## orthorhombic Mo1 W1 (Cmme), under 6 GPa
GGA-PBE results
density of states within about 0.2 eV of the Fermi level: 0.546 states/eV per atom
mean Fermi velocity: 7.492 10⁵ m/s

## orthorhombic Ca2 Ge1 O4 (Pbam)
r²SCAN results
hole mass (harmonic mean over directions): 1.960 m_e

## Tl2In2IClBr2 (P4mm)
GGA-PBE results
remark: without LO-TO splitting
highest zone-center phonon: 107 cm-1

## CuInAsCl (R3m)
MACE-MPA-0 (machine-learned potential) results
remark: without LO-TO splitting
highest zone-center phonon: 223 cm-1

## HfTa2C3 (Cmmm)
PET-MAD-S 1.6 (machine-learned potential) results
shear modulus (Hill average): 151.6 GPa
Young's modulus (Hill average): 377.4 GPa
highest zone-centre vibration of the computed cell: 628.0 cm⁻¹
energy relative to the I4/mmm order: 3.050 meV/atom

## cubic F3 Rb1 Sn1 (Pm-3m), lattice fixed to that of CsSnF3
GGA-PBE results
remark: without LO-TO splitting
highest zone-center phonon: 110 cm-1

## rhombohedral Ag1 Li3 Ni3 O8 (R-3m), under 15 GPa
GGA-PBEsol results
density of states within about 0.4 eV of the Fermi level: 0.524 states/eV per atom
spin polarisation near the Fermi level: 51.08 %
largest spin moment on one atom: 0.573 μB

## HfTiO4 (I-4m2)
GGA-PBE results
calculated smallest direct gap: 2.463 eV

## orthorhombic Mn5 Pr1 Sn1 (Pnma)
GGA-PBE results
volume: 16.5 Å³/atom

## TiSSe (P3m1)
LDA results
density of states within about 0.2 eV of the Fermi level: 0.261 states/eV per atom
mean Fermi velocity: 3.923 10⁵ m/s

## 8H-ZnS (P63mc), -1.6% biaxial strain in the (0001) plane
LDA results
hole mass (harmonic mean over directions): 0.418 m_e
experiment: unstrained ZnS (phase not stated): hole mass = 0.59 m_e

## MoPt2-type VNi2, uniaxial [010] strain of -2%
optB88-vdW results
density of states within about 0.2 eV of the Fermi level: 0.861 states/eV per atom
mean Fermi velocity: 3.424 10⁵ m/s

## trigonal Se (P3221), under 2 GPa
PBE+D3 results
volume: 24.3 Å³/atom
experiment: Se (P3121) at ambient pressure: volume = 27.26 Å³/atom (diffraction)

## Cd1 Mo1 O6 Te1, two-dimensional crystal, uniaxial strain of +3% in the sheet plane, transverse to the shortest primitive vector, no Poisson relaxation
r²SCAN results
electron affinity: 4.75 eV

## AuYTe2 (R3m)
WC results
mean Fermi velocity: 1.999 10⁵ m/s

## rhombohedral Ga1 In1 N2 (R-3m)
GGA-PBE results
formation energy: 0.24 eV/atom